[r2SCAN+rVV10] Pd4Zn2GaAl [R-3m, no. 166]: formation energy = -0.67 eV atom⁻¹
[r2SCAN] Ho2MgTiO6 [P2_1/m, no. 11] (remark: without LO-TO splitting): maximum zone-center phonon frequency (no LO-TO splitting) = 722 cm-1
[HSE06] Sr3Ca2SnS6 [P1, no. 1]: calculated band gap = 2.43 eV
[G0W0 from r2SCAN] Li3TiS3Br [Pmm2]: lowest direct r2SCAN+G0W0 bandgap = 2.32 eV, lowest direct bandgap relative to the fundamental bandgap (one-shot GW from r2SCAN) = 0.03 eV
[r2SCAN] Pb2InSbO6 [R3, no. 146]: formation energy = -1.52 eV atom⁻¹
[derived from G0W0 from r2SCAN (with r2SCAN's spin-orbit coupling added)] Ca3SbAs [R-3, no. 148]: calculated absolute difference between the G0W0+SOC band gap and 2.3 eV = 0.16 eV
[r2SCAN+rVV10] RbSbP2S6 [P2_1, no. 4]: wavenumber of the lowest optical phonon at the Γ point = 42 cm-1, highest optical phonon frequency for q → 0 including the nonanalytic term = 675 cm-1, mean wavenumber of the polar vibrational modes = 64 cm-1
[r2SCAN] YAlGe [Cmcm]: width of the hyperbolic energy window = 0.00 eV, chroma C* = 2, CIELAB L* = 77, a* value = 2, b* = -1, minimum principal-axis plasma energy ħω_p,min = 3.35 eV
[PBEsol] Sr2GaSi3 [P3m1, no. 156]: V/N = 22.6 Å³ per atom
[anisotropic Eliashberg theory in PBEsol] rock-salt thorium monoarsenide: Tc obtained by solving the anisotropic Eliashberg equations = 0.0 K
[r2SCAN] YNiSi3 [Cmmm, no. 65]: V/N = 16.2 Å³ per atom; vs experiment: YNiSi3 (Amm2): volume = 16.59 Å³/atom (diffraction)
[r2SCAN] Li2BaBi2 [P4/nmm, no. 129]: V/N = 28.4 Å³ per atom